{"compound": "W4Ta3ReSn4", "space_group": "Amm2", "system": "on the lattice of W4ReMo3Sn4", "method": "r2SCAN+rVV10", "density of states within about 0.4 eV of the Fermi level [states/eV per atom]": 0.500}
{"compound": "HfTe5", "space_group": "No. 63", "system": "+1.5% uniaxial strain along [001]", "expt.": "unstrained HfTe5 (Cmcm): band gap 0.01 eV (single crystal, 4.2 K, magneto-infrared Landau level spectroscopy)", "method": "DFT-LDA", "computed band gap [eV]": 0.00}
{"compound": "TlPdSe", "space_group": "No. 12", "method": "PBEsol+DMFT", "computed band gap [eV]": 0.00}
{"compound": "ilmenite-type SnZnO3", "space_group": "No. 148", "system": "-1% uniaxial strain along [0001]", "expt.": "unstrained SnZnO3 (R-3): band gap 3.7 eV (powder, optical absorption)", "method": "PBE0@PBE", "computed band gap [eV]": 4.04}
{"compound": "RuCu3Al", "space_group": "I4mm", "system": "on the lattice of CoCu3Al", "method": "WC", "computed band gap [eV]": 0.00}
{"compound": "NbAlSr2O6", "space_group": "No. 12", "system": "on the lattice of Sr2TiNbO6", "method": "BLYP", "remark": "doubtful", "computed band gap [eV]": 2.78}
{"compound": "AlAg7", "space_group": "No. 2", "method": "r²SCAN", "lattice constant a [Å]": 4.998, "lattice constant b [Å]": 5.004, "lattice constant c [Å]": 5.772, "density [g/cm³]": 9.556, "mean distance to the nearest neighbour [Å]": 2.839}
{"compound": "AgZr3Hf3Sb2", "space_group": "No. 189", "method": "r²SCAN", "volume [Å³ per atom]": 21.8}
{"compound": "AlNaCs2I6", "space_group": "No. 164", "method": "r²SCAN", "density [g/cm³]": 4.079, "mean distance to the nearest neighbour [Å]": 3.076, "lattice constant a [Å]": 8.251, "lattice constant c [Å]": 7.439, "mean distance from the Al site to its 6 nearest neighbours [Å]": 2.796}
{"compound": "TaV3Ir2Co4", "space_group": "Pmn21", "method": "BEEF-vdW", "density of states within about 0.4 eV of the Fermi level [states/eV per atom]": 0.990}
{"compound": "V3Ta3N10", "space_group": "No. 38", "system": "+0.5% biaxial strain in the (001) plane", "method": "HSE", "computed smallest direct gap [eV]": 1.413}
{"compound": "PbPd2Sc2", "space_group": "No. 127", "system": "+3% biaxial strain in the (110) plane", "method": "PET-OMAD-S (machine-learned potential)", "energy relative to the unstrained cell [meV/atom]": 13.40, "mean in-plane stress, positive in tension [GPa]": 3.621}
{"compound": "orthorhombic tridymite (SiO2)", "space_group": "C2221", "expt.": "SiO2 (phase not stated): band gap 9.0 eV (indirect)", "method": "TM", "computed band gap [eV]": 5.60}
{"compound": "B2 InY", "space_group": "Pm-3m", "method": "DFT-LDA", "density of states within about 0.2 eV of the Fermi level [states/eV per atom]": 0.502, "mean Fermi velocity [10⁵ m/s]": 4.095}
{"compound": "rhombohedral BiAgSe2", "system": "at 6 GPa", "method": "r²SCAN", "onset of strong absorption (10 per μm) [eV]": 1.620, "reflectance at 589 nm [%]": 60.12, "refractive index at 589 nm": 6.927, "extinction coefficient at 589 nm": 2.577, "refractive index at 193 nm": 1.076, "extinction coefficient at 193 nm": 1.594}
{"compound": "Sn2PdNiS6", "space_group": "No. 8", "method": "optB88-vdW", "mean electron mass [electron masses]": 0.45}
{"compound": "Ag3Nb5", "space_group": "No. 35", "method": "GGA-PBEsol", "energy of formation [eV per atom]": 0.09}
{"compound": "Nb2V2Ge3", "space_group": "No. 166", "method": "GGA-PBEsol", "volume [Å³ per atom]": 16.1}
{"compound": "GaK3H2F4", "space_group": "No. 12", "method": "HSE", "density [g/cm³]": 2.698, "mean distance to the nearest neighbour [Å]": 2.096, "lattice constant a [Å]": 9.878, "lattice constant b [Å]": 6.423, "lattice constant c [Å]": 6.321, "β of the conventional cell [°]": 125.6}
{"compound": "Ir7Sb", "space_group": "No. 225", "method": "DFT-LDA", "density of states within about 0.2 eV of the Fermi level [states/eV per atom]": 0.785}
{"compound": "C12H30I4N2", "space_group": "No. 12", "system": "at 3 GPa", "method": "r²SCAN", "density [g/cm³]": 2.568, "mean distance to the nearest neighbour [Å]": 1.246, "shortest distance from N to its first shell of neighbours [Å]": 1.484, "longest distance from N to its first shell of neighbours [Å]": 1.501, "change in volume [%]": -20.94}
{"compound": "SrMgAl3", "space_group": "I-4m2", "method": "HISS", "density of states within about 0.2 eV of the Fermi level [states/eV per atom]": 0.216, "shear modulus (Hill average) [GPa]": 41.44, "Young's modulus (Hill average) [GPa]": 98.16, "elastic constant C11 [GPa]": 89.62, "elastic constant C12 [GPa]": 32.54, "elastic constant C13 [GPa]": 26.93}
{"compound": "Zr4CoN5", "space_group": "No. 87", "system": "spins alternating (110) planes", "method": "GGA-PBEsol", "net moment [μB per atom]": 0.00}
{"compound": "PbZrMg2O6", "space_group": "No. 146", "system": "+2% biaxial strain in the (0001) plane", "method": "HSE", "lattice constant a [Å]": 5.429, "lattice constant c [Å]": 14.09, "density [g/cm³]": 6.138, "mean distance to the nearest neighbour [Å]": 2.073, "shortest distance from Mg to its first shell of neighbours [Å]": 2.077, "longest distance from Mg to its first shell of neighbours [Å]": 2.215}